Simulation summary

Task: estimate the r2SCAN+rVV10 result for Ga₃SbAs₂ (space group Imm2).
Answer: volume 24.4 Å³ per atom

Q: What does r2SCAN+rVV10 give for Sn2SiTe6 (space group P1)?
A: The volume is 32.1 Å³ per atom.

Task: estimate the DFT-r2SCAN result for LaCuZrN₂ (space group P3m1).
Answer: formation energy -0.99 eV per atom

Task: estimate the r2SCAN+rVV10 result for the (010) surface of Na4MgWO6 (space group Fdd2).
Answer: ionization energy 4.17 eV

Task: estimate the r2SCAN+rVV10 result for Cu₂RuTe₃ (space group C2/m).
Answer: formation energy -0.07 eV per atom

Q: What does DFT-r2SCAN give for Ba₃AlWN₅ (space group P2₁/c)?
A: The volume is 18.2 Å³ per atom.

Task: estimate the DFT-r2SCAN result for CaTa₂Ni₄ (space group I4/mmm).
Answer: volume 15.2 Å³ per atom

Q: What does r2SCAN+rVV10 give for TeO₂ (space group P2₁/m) (ISPIN = 1)?
A: The calculated least direct gap is 2.92 eV.
Experiment gives TeO2 (alpha-TeO2 (paratellurite), P41212) a smallest direct gap of 3.79 eV (powder, diffuse reflectance spectroscopy).

Task: estimate the DFT-r2SCAN result for Fe6Zn (space group Fmmm).
Answer: formation energy 0.00 eV per atom

Q: What does r2SCAN+U give for LiCuMgCrO4 (space group P2/m)?
A: The volume is 9.2 Å³ per atom.

Task: estimate the r2SCAN+DMFT at 600 K with a fixed double counting, paramagnetic result for Ta₄Ni₃PtB₄ (space group Pm) (double counting: fixed, bands: r2scan, kelvin: 600).
Answer: paramagnet's gap by DMFT 0.0 eV, mass enhancement by DMFT 1.07, electronic heat capacity coefficient γ by DMFT, per formula unit 2.3 mJ/(mol K²), paramagnet's largest lasting local moment along one axis by DMFT 0.04 μB and largest instantaneous local moment along one axis by DMFT 1.06 μB

Q: What does r2SCAN+rVV10 give for NiMnS₂ (space group P6₃/mmc)?
A: The magnetic moment is 0.00 μB per atom.

Task: estimate the DFT-r2SCAN result for Ca₂TaWO₆ (space group P2₁/c).
Answer: volume 12.1 Å³ per atom

Q: What does DFT-r2SCAN give for SrRhAl (space group I4/mmm)?
A: The density is 4.47 g/cm³, the energy above competing phases is 35 meV/atom, the cohesive energy is 4.35 eV/atom and the states at Fermi level is 0.39 per eV per atom.

Task: estimate the DFT-r2SCAN result for V2AuGe (space group P-1).
Answer: volume 14.9 Å³ per atom

Task: estimate the r2SCAN+rVV10 result for C₃HBN (space group P3̄m1).
Answer: bulk modulus 138 GPa

Q: What does DFT-r2SCAN give for SrHfSnS₅ (space group C2/m)?
A: The density is 4.85 g/cm³ and the cohesive energy is 4.75 eV/atom.

Q: What does DFT-r2SCAN give for Au₂GeMoO₆ (space group P2₁/m)?
A: The density is 7.77 g/cm³, the energy above competing phases is 130 meV/atom and the cohesive energy is 4.61 eV/atom.

Task: estimate the r2SCAN+rVV10 result for ZrSn₂O₆ (space group P2₁/c).
Answer: formation energy -2.54 eV per atom

Task: estimate the r2SCAN+U, by a search for non-collinear orders result for MnFe₆In₄SnO₁₈ (space group P312).
Answer: net moment with spins free to turn 3.95 μB per formula unit

Task: estimate the r2SCAN+rVV10 result for TbTiVN₄ (space group P1̄) (remark: 4f moments left out).
Answer: magnetic moment 0.00 μB per atom

Task: estimate the DFT-r2SCAN result for sinhalite (MgAlBO₄).
Answer: bulk modulus 180 GPa

Task: estimate the r2SCAN+U result for ZnFeVO₅ (space group C2/c).
Answer: largest atomic moment 3.96 μB, magnetisation 0.00 T and lead of parallel spins over the best other order -94 meV per magnetic atom

Task: estimate the DFT-r2SCAN result for Mg₃NiTi₅N₉ (space group C2/m).
Answer: density 4.53 g/cm³, energy above competing phases 95 meV/atom, cohesive energy 5.63 eV/atom and states at Fermi level 0.17 per eV per atom